Crystal  Space group  Case  Functional  Remark  Result  measured
Cu2Se4ZnZr  I-42m, No. 121  -  MACE-MPA-0 (machine-learned potential)  -  wavenumber of the lowest-lying optical phonon at the Brillouin zone centre (negative if imaginary) 43.88 cm^-1  -
ScZrRh6  P4/mmm  -  PET-OMat-S (machine-learned potential)  -  C44 126.5 GPa; Voigt-Reuss-Hill Poisson ratio ν_VRH 0.297; speed of sound (longitudinal, polycrystalline) 5.657 km/s; isotropic aggregate VS 3.041 km/s; elastic-constant Debye temperature TD 407.5 K  -
Ni3V2  I4/mmm, No. 139  -  PET-OMat-S (machine-learned potential)  without LO-TO splitting  ω_max(Γ) 288 cm^-1  -
Ag2GeSe4Si  Fmm2, No. 42  -  r²SCAN  -  me* 0.32 mₑ  -
stannite Cu2HgGeTe4  I-42m  -  GGA-PBEsol  without LO-TO splitting  ω_max(Γ) 220 cm^-1  -
Sc2SeTe  R-3m, No. 166  -  MACE-MPA-0 (machine-learned potential)  -  Voigt–Reuss–Hill shear modulus 36.31 GPa; VRH Young's modulus 91.50 GPa; C11 107.0 GPa; C12 30.76 GPa; C13 47.27 GPa; C33 109.8 GPa  -
B4ScV  P6/mmm, No. 191  -  PBEsol+DMFT  -  highest long-lived on-site d-electron moment in the paramagnetic (PM) phase 0.104 μB; instantaneous d-shell moment (maximum over sites) 1.764 μB; ratio of the quasiparticle effective mass to the band mass 1.113  -
LiSrSb  P4/nmm  -  SOGGA  -  average volume per atom 26.8 A^3/atom  LiSrSb (Pnma): volume 27.29 Å³/atom (diffraction)
CoCuGa2  I-4m2, No. 119  -  GGA-PBEsol  -  average volume per atom 12.3 A^3/atom  -
ZrSn3S8  R-3m  -  HSE06+D3(BJ)  -  theoretical minimum direct band gap 1.216 eV; hole eff. mass (directional harmonic avg.) 0.566 mₑ; Voigt–Reuss–Hill shear modulus 24.79 GPa; VRH Young's modulus 62.09 GPa; C11 133.8 GPa; C12 36.31 GPa  -
BiNbO4  C2/c, No. 15  -  RS-DDH  -  theoretical bandgap energy 3.83 eV  BiNbO4 (Pnna): band gap 3.08 eV (powder, diffuse reflectance)
Al3AsNP  Imm2, No. 44  at 7.5 GPa  PET-MAD-S 1.6 (machine-learned potential)  -  average volume per atom 16.1 A^3/atom  -
Au3NbSeTe3  R3m, No. 160  -  PET-OMAD-S (machine-learned potential)  without LO-TO splitting  ω_max(Γ) 268 cm^-1  -
Au3NbS3Te  R3m, No. 160  -  MS1  -  average volume per atom 26.3 A^3/atom  -
SrLa3Zn2  P4/mmm  -  GGA-PBEsol  -  theoretical bandgap energy 0.00 eV  -
Au4HfMn  P4/mmm, No. 123  -  r²SCAN  -  magnetic moment per atom 0.70 μB/atom  -
A15 AuTa3  -  +1% biaxial strain in the (001) plane  HSE  -  theoretical bandgap energy 0.00 eV  unstrained AuTa3 (A15, Pm-3n): band gap 0 eV (a metal, no gap)
c-N4Zr3  I-43d, No. 220  -  DD-RSH-CAM  -  theoretical bandgap energy 1.54 eV  band gap 1.6 eV (cubic Th3P4 type, direct; spectroscopy combined with theory, soft X-ray spectroscopy)
MoRu4Y3  P4/mmm, No. 123  -  PET-OMat-S (machine-learned potential)  -  C44 38.38 GPa; Voigt-Reuss-Hill Poisson ratio ν_VRH 0.333; speed of sound (longitudinal, polycrystalline) 4.747 km/s; isotropic aggregate VS 2.377 km/s; elastic-constant Debye temperature TD 300.4 K  -
Ge4SSe3  Cm, No. 8  -  optB88-vdW  doubtful: it includes the strain energy of another functional's geometry  E_f -0.21 eV atom⁻¹  -
Mg4SeTe3  R3m, No. 160  -2.4% biaxial strain in the (0001) plane, other dimensions held  GGA-PBEsol  -  theoretical bandgap energy 1.93 eV  -
AsGaIn5P5  P3m1, No. 156  -  HSE  doubtful: it includes the strain energy of another functional's geometry  E_f -0.34 eV atom⁻¹  -
Nb3Mo3RuIr  Pmm2  -  PET-OMat-S (machine-learned potential)  without LO-TO splitting  ω_max(Γ) 325 cm^-1  -
AlCo4Si3  Im-3m, No. 229  -  PBEsol+DMFT  -  highest long-lived on-site d-electron moment in the paramagnetic (PM) phase 0.300 μB; instantaneous d-shell moment (maximum over sites) 1.317 μB; ratio of the quasiparticle effective mass to the band mass 1.548  -
AlCuSe2  P42/m, No. 84  -  GGA-PBEsol  -  average volume per atom 24.7 A^3/atom  AlCuSe2 (I-42d): volume 21.54 Å³/atom (diffraction)
CdF4In2  I4/mmm, No. 139  -  vdW-DF2  doubtful  hole eff. mass (directional harmonic avg.) 1.294 mₑ  -
BiPO4  Cmcm  -  GW (G0W0@PBEsol)  -  theoretical minimum direct band gap 5.600 eV  -
CaAg2Sn  P4/mmm  -  r2SCAN+SOC  -  average volume per atom 22.2 A^3/atom  -
Ag3TaZn2  P4/mmm, No. 123  -  r²SCAN  -  theoretical bandgap energy 0.00 eV  -
PbSeSn4Te4  I4mm, No. 107  -  AM05  -  E_f -0.31 eV atom⁻¹  -
BiLi2S4Sb  P2/m, No. 10  -  r²SCAN  -  theoretical minimum direct band gap 1.441 eV  -
TiOsTl2  F-43m  -  HSE  doubtful: it includes the strain energy of another functional's geometry  E_f 0.65 eV atom⁻¹  -